First-principles data

Formula & Space group & expt. & Theory & Remark & Result \\
\hline
Pd$_2$RbCs$_3$Te$_4$ & C2, #5 & - & r2SCAN meta-GGA & doubtful & ⟨ε$_∞$⟩ 6.512; long-wavelength index of refraction (isotropic average) 2.552 \\
CsO$_4$I & I4$_1$/amd, #141 & CsO4I (Pnma): volume 21.20 Å³/atom (diffraction) & HSE06 hybrid DFT & - & average volume per atom 23 Å³ per atom \\
InZnTiHf & P4mm, #99 & - & r2SCAN meta-GGA & - & lowest q = 0 optical phonon frequency ν$_{opt}$ (minus sign if imaginary) 93.75 cm⁻¹ \\
Mg3CdTeS3 & R3m & - & DFT-LDA & - & average electron effective mass 0.23 mₑ \\